Calculated properties

α-Ta2C (space group P-3m1) was studied in SCAN, where its formation energy per atom equals -0.60 eV/atom. As measured, it has a formation enthalpy of -0.737 eV/atom (298 K).
Within HSE, MnGeAs2 (space group I-42d) is found to have a formation energy per atom of -0.23 eV/atom.
Within revPBE, monoclinic CaSi$_{2}$O$_{5}$ is found to have a formation energy per atom of -2.65 eV/atom. When CaSi2O5 (P-1) is measured, the formation enthalpy is -2483 kJ/mol (by high-temperature oxide melt calorimetry).
monoclinic Pb$_{2}$O$_{3}$ (space group P2$_{1}$/c) was studied in revTPSS, where its formation energy per atom equals -0.96 eV/atom. Measurements on it find a formation enthalpy of -491.7 kJ/mol (298 K).
Within BEEF-vdW, with its ensemble's spread, rhombohedral AsI$_{3}$ (space group R$\bar{3}$) is found to have a formation energy per atom of -0.20 eV/atom. Measurements on it find a formation enthalpy of -0.148 eV/atom (298 K).
demicheleite-(Cl) (BiSCl) was studied in r2SCAN-L, where its formation energy per atom equals -0.80 eV/atom. As measured, it has a formation enthalpy of -208 kJ/mol (give or take 0.023, at 298 K, from decomposition pressures).
Within GGA-PBEsol, c-In$_{2}$O$_{3}$ is found to have a formation energy per atom of -1.66 eV/atom. Experiment gives it a formation enthalpy of -926 kJ/mol (bixbyite).
Within revPBE+D3, Ru2Ge3 (space group P-4c2) is found to have a formation energy per atom of -0.42 eV/atom.
Within optB86b-vdW, xenotime YPO$_{4}$ is found to have a formation energy per atom of -3.19 eV/atom.
Within HSE, orthorhombic LuSi (space group Cmcm) is found to have a formation energy per atom of -0.82 eV/atom.
scheelite-type MoCaO$_{4}$ was studied in PBE0, where its formation energy per atom equals -2.56 eV/atom. Experiment gives MoCaO4 (I41/a) a formation enthalpy of -2.691 eV/atom (298 K).
Within optB88-vdW, coloradoite (HgTe) is found to have a formation energy per atom of -0.07 eV/atom. Measurements on it find a formation enthalpy of -0.165 eV/atom (298 K).
Within r²SCAN, tetragonal TiCu$_{2}$Rb$_{2}$S$_{4}$ (space group P4$_{2}$/mcm) is found to have a formation energy per atom of -1.25 eV/atom.
Within r²SCAN, ZnS2 (space group Pa-3) is found to have a formation energy per atom of -0.51 eV/atom.
orthorhombic CeSi (space group Pnma) was studied in PET-OMat (a learned potential that was trained on PBE), at its own relaxed structure and not DFT's, where its formation energy per atom equals -0.66 eV/atom.
cubic Sn$_{7}$Ru$_{3}$ (space group Im$\bar{3}$m) was studied in HSE06, corrected for spin-orbit coupling, where its formation energy per atom equals -0.27 eV/atom.
Within r2SCAN+D4, orthorhombic ZnTmCsTe$_{3}$ (space group Cmcm) is found to have a formation energy per atom of -1.28 eV/atom.
C15 Fe$_{2}$Zr was studied in GGA-PBEsol, where its formation energy per atom equals -0.29 eV/atom. Measurements on Fe2Zr (Fd-3m) find a formation enthalpy of -75 kJ/mol (give or take 0.021, at 298 K, from a review of thermodynamic studies).
Within optB86b-vdW, c-Zr$_{3}$N$_{4}$ (space group I$\bar{4}$3d) is found to have a formation energy per atom of -1.75 eV/atom.
hexagonal La$_{2}$O$_{3}$ was studied in B3LYP, where its formation energy per atom equals -3.71 eV/atom. Experiment gives La2O3 (P-3m1) a formation enthalpy of -1793 kJ/mol (298 K, combustion calorimetry).
Within HSE06+D3, full-Heusler Pd$_{2}$LiGe is found to have a formation energy per atom of -0.80 eV/atom.
Within r2SCAN+D3, rhombohedral RbClO$_{3}$ (space group R3m) is found to have a formation energy per atom of -0.86 eV/atom. In experiments on it, the formation enthalpy is -392.4 kJ/mol (298 K).
Within AM05, α-Bi$_{2}$Mg$_{3}$ is found to have a formation energy per atom of -0.20 eV/atom. Experiment gives Bi2Mg3 (P-3m1) a formation enthalpy of -155 kJ/mol (La2O3 type (D5_2), 298 K).
zinc-blende GaP (space group F-43m) was studied in vdW-DF-cx, where its formation energy per atom equals -0.40 eV/atom. In the lab, it shows a formation enthalpy of -102 kJ/mol (cubic).